DFT results

compound  symmetry  system  theory  remark  result  measured
chalcopyrite copper aluminum diselenide  -  -  r²SCAN+D3(BJ)-ATM  -  cell volume per atom 21.4 Å³/atom  volume 21.54 Å³/atom (diffraction)
Ga₂CuCo  I4̄m2  -  HSE06  -  softest optical mode frequency at q = 0 (negative if unstable) 108.6 cm-1  -
Al3B3As4Sb2  P3m1  +0.75% biaxial strain in the (0001) plane  SG4  -  cell volume per atom 19.7 Å³/atom  -
BiNbO₄ (bismuth niobate)  C2/c  (001) in-plane biaxial strain of +2%, no out-of-plane cell relaxation  HSE06  -  theoretical lowest direct band-gap energy E_dir 4.016 eV  BiNbO4 (P-1): optical gap 3.36 eV (at an unstated temperature, by diffuse reflectance, on a polycrystal)
Sc₂Sr₃O₆  I4/mmm  -  HSE06  -  theoretical lowest direct band-gap energy E_dir 4.046 eV  -
AlZn₂Ti₃  P4/mmm  -  vdW-DF3-opt2  -  electronic density of states near the Fermi level (within about 0.2 eV) 0.982 states/eV per atom  -
CsNbO₃ (cesium niobate)  R3m  -  MACE-MPA-0 (machine-learned potential)  doubtful: the cell is unstable against strain in DFT  C11 125.3 GPa; C12 41.35 GPa; C13 10.82 GPa; C33 146.4 GPa; C44 6.68 GPa  -
ordered Sc₀.₅Al₀.₅N  I4₁/amd  (001)-plane biaxial strain: -0.75%  PBEsol  -  total energy per atom referenced to zero strain 1.548 meV per atom; mean in-plane normal stress in the tension-positive convention -3.189 GPa  -